Computed values

1. rhombohedral molybdenum(IV) sulfide, 2D sheet, 2L: PBE0@PBE computed smallest valence-to-conduction band gap at the same k-point 2.877 eV
2. AlInNSb in P3m1, #156, (112̄0) slab, film thickness 3.9 Å: PBEsol computed smallest valence-to-conduction band gap at the same k-point 1.487 eV
3. LiBeP in P4/nmm: PBE+D3(BJ) computed smallest valence-to-conduction band gap at the same k-point 1.595 eV
4. SnSiGe₂ in I4̄2d, #122: PBEsol (remark: doubtful: the gap is so narrow that the bands may be crossed or inverted) computed smallest valence-to-conduction band gap at the same k-point 0.075 eV
5. WSTe in P6₃mc, #186, 2D sheet, number of layers: 1: r2SCAN computed smallest valence-to-conduction band gap at the same k-point 1.794 eV
6. SrS, (001) film, about 9 Å thick, with Ba for the outermost Sr: r2SCAN computed smallest valence-to-conduction band gap at the same k-point 2.314 eV
7. diamond cubic Si in Fd-3m, (001) surface, 9.6 Å film, hydrogen-capped: HSE06 computed smallest valence-to-conduction band gap at the same k-point 2.019 eV [measured: bulk Si (Fd-3m): smallest direct gap 3.4 eV (300 K)]
8. Sb₂Se₂Te in R3̄m, #166, 2D sheet, number of layers: 1: PBE0@PBE computed smallest valence-to-conduction band gap at the same k-point 2.007 eV
9. wurtzite GaAs in P63mc, (11-20) surface, 6.1 Å film: PBE0@PBE computed smallest valence-to-conduction band gap at the same k-point 2.735 eV [measured: bulk GaAs (cubic, F-43m): band gap 1.4 eV (298 K)]
10. MoWS₄ in Pmmn, #59: GLLB-SC computed smallest valence-to-conduction band gap at the same k-point 1.825 eV [measured: MoWS4 (alloy, P63/mmc): smallest direct gap 1.92 eV (80 K, reflectance)]
11. MgCdS2 in P3m1, (11-20) surface, 4.1 Å film: HSE06@PBE computed smallest valence-to-conduction band gap at the same k-point 3.907 eV
12. Al₂InBP₄ in P3m1, #156, (112̄0) slab, film thickness 7.5 Å: PBE0@PBE computed smallest valence-to-conduction band gap at the same k-point 2.759 eV
13. MgZnO2 in I41/amd, (001) surface, 6.5 Å film: HSE06@PBE computed smallest valence-to-conduction band gap at the same k-point 4.093 eV [measured: MgZnO2 (alloy, P63mc): band gap 4.5 eV (film)]
14. AlIn₃N₄ in P3m1, #156, (112̄0) slab, film thickness 3.4 Å: PBEsol computed smallest valence-to-conduction band gap at the same k-point 1.438 eV
15. Ge₃Si in P6₃mc, #186, (101̄0) slab, 10.3 Å film with H-terminated surfaces: HSE06@PBE computed smallest valence-to-conduction band gap at the same k-point 1.433 eV
16. MoSTe in Cm, #8, 2D sheet, 3L: HSE06@PBE computed smallest valence-to-conduction band gap at the same k-point 1.526 eV